Calculated properties

Calculations on PtGe2 (Pnnm) (+3.6% uniaxial strain along [001]) with HSE06 hybrid DFT (remark: without LO-TO splitting) yield a top optical phonon of 246 cm⁻¹.
Calculations on ZnTe (P6₃mc, No. 186) with Stillinger-Weber (force field) (remark: without LO-TO splitting) yield a top optical phonon of 280 cm⁻¹. In experiments on ZnTe (zinc blende, F-43m), the highest zone-centre phonon is 177 cm⁻¹ (single crystal, 300 K, off-resonance Raman).
With r2SCAN meta-GGA, we obtain for LaGa6AlN8 (P-42m) (remark: without LO-TO splitting) a top optical phonon of 735 cm⁻¹.
With AM05, we obtain for NaBeSb (P6̄m2, No. 187) an energy of formation of -0.10 eV per atom.
With r2SCAN+rVV10, we obtain for Hf₂NbS₃Te₃ (P3m1, No. 156) a bulk modulus of 33 GPa.
Calculations on BaAgBi (P63/mmc) with r2SCAN meta-GGA (remark: without LO-TO splitting) yield a top optical phonon of 122 cm⁻¹.
With HSE06 hybrid DFT, we obtain for BaCaH₂O₂At₂ (Cm, No. 8) a volume of 25.9 Å³ per atom.
Calculations on Ga₂In₂TeS₃Se₂ (P1, No. 1) with DFT (PBEsol) yield a calculated band gap of 0.99 eV.
With DFT (PBEsol), we obtain for Na₂PbGeSe₄ (Cm, No. 8) a volume of 24.4 Å³ per atom.
Calculations on Sn₂Ge₂SSe₃ (R3m, No. 160) with DFT (PBEsol) (remark: doubtful: it relaxed to a cell whose proportions differ from the given one's by over 8%) yield a lowest optical phonon at the zone centre (negative if imaginary) of 22.82 cm⁻¹.
With HSE06 hybrid DFT, we obtain for HfZnCuAl (F4̄3m, No. 216) an energy of formation of -0.18 eV per atom.
Calculations on BaBiO₂I (I4mm, No. 107) with HSE06 hybrid DFT yield a calculated smallest direct gap of 3.067 eV.
With PBEsol+DMFT, we obtain for Hf2Ru (P-3m1) a largest lasting moment of a d shell in the paramagnet of 0.011 μB, a largest instantaneous moment of a d shell of 1.499 μB and a mass enhancement of the quasiparticles of 1.020.
Calculations on YNi₃Zn₂ (P6/mmm, No. 191) with DFT (PBEsol) yield a density of states within about 0.2 eV of the Fermi level of 0.484 states/eV per atom, a shear modulus (Hill average) of 70.95 GPa, a Young's modulus (Hill average) of 181.8 GPa, an elastic constant C11 of 220.8 GPa, an elastic constant C12 of 84.49 GPa and an elastic constant C13 of 92.64 GPa.
With PET-MAD-S 1.6 (machine-learned potential), we obtain for Sr₃Zn₂P₄ (C2/m, No. 12) a shear modulus (Hill average) of 36.62 GPa, a Young's modulus (Hill average) of 90.05 GPa, a Poisson's ratio (Hill average) of 0.230, a longitudinal speed of sound in a polycrystal of 4.994 km/s, a transverse speed of sound in a polycrystal of 2.959 km/s and an elastic Debye temperature of 343.9 K.
With rev-vdW-DF2, we obtain for CsRbLi₂Hg₂Te₄ (Cmm2, No. 35) a volume of 35.5 Å³ per atom.
With DFT (PBEsol), we obtain for ordered Ca₀.₂₅Sr₀.₇₅S (P4/mmm, No. 123) an elastic constant C13 of 19.45 GPa, an elastic constant C33 of 126.3 GPa, an elastic constant C44 of 27.49 GPa, a Poisson's ratio (Hill average) of 0.232, a longitudinal speed of sound in a polycrystal of 5.421 km/s and a transverse speed of sound in a polycrystal of 3.204 km/s.
Calculations on BaCu₂P₂ (I4/mmm, No. 139) with DFT (PBEsol) yield a resistivity at 300 K of 26.8 μΩ cm.
With PET-OMat-S (machine-learned potential), we obtain for Co₄Al₃Si (P4/mmm, No. 123) a bulk modulus of 183 GPa.
With MACE-MPA-0 (machine-learned potential), we obtain for CaCd2O3 (P-3m1) an energy of formation of -1.82 eV per atom.
Calculations on Hg₂AsI₂ (P1̄, No. 2) (at 6 gigapascals) with PET-MAD-S 1.6+D3(BJ) (machine-learned potential) yield a lowest optical phonon at the zone centre (negative if imaginary) of 30.06 cm⁻¹.
Calculations on TaNb₃Co₄Ge₄ (P4̄3m, No. 215) with DFT (PBEsol) yield a mean electron mass of 0.24 electron masses.
Calculations on TaIrPtNi (I-4m2) with DFT (PBEsol) yield a lowest optical phonon at the zone centre (negative if imaginary) of 119.6 cm⁻¹.
Calculations on B-V₂O₅ (C2/c, No. 15) ((010) plane strained biaxially by +1.5%) with DFT (PBEsol) yield a static permittivity of 93.9. Experiment gives unstrained V2O5 (Pmmn) a static permittivity of 13.8.
With DFT (PBEsol), we obtain for InPO₄ (C222₁, No. 20) a volume of 15.5 Å³ per atom. Measurements on InPO4 (Cmcm) find a volume of 11.75 Å³/atom (diffraction).
Calculations on WSSe (R3m) (+1.5% biaxial strain in the (0001) plane) with rev-vdW-DF2 (remark: without LO-TO splitting) yield a top optical phonon of 403 cm⁻¹. Experimentally, WSSe (Janus 2H-type monolayer, P3m1) has a highest zone-centre phonon of 420 cm⁻¹ (monolayer, 298 K, Raman).
With rMS-RPBEl, we obtain for L12 NbRu₃ (Pm3̄m, No. 221) ((111) plane strained biaxially by -2.4%) a volume of 14.0 Å³ per atom.
Calculations on Pb₂CdI₆ (P3̄1m, No. 162) with SCAN+rVV10 yield a calculated band gap of 2.52 eV.
Calculations on Zn₃GaAlS₆ (R3m, No. 160) with rVV10 yield a calculated band gap of 0.00 eV.
With PET-MAD-S 1.6 (machine-learned potential), we obtain for PbGe₃O₈ (P2/m, No. 10) a volume of 10.4 Å³ per atom.
Calculations on SnBr₂I₂ (C2/c, No. 15) (at 4.5 gigapascals) with HSE06+D3(BJ) yield a calculated band gap of 2.41 eV.
Calculations on Ni₂CuMg₃ (P3̄m1, No. 164) with PET-OMat-S (machine-learned potential) yield a bulk modulus of 84 GPa.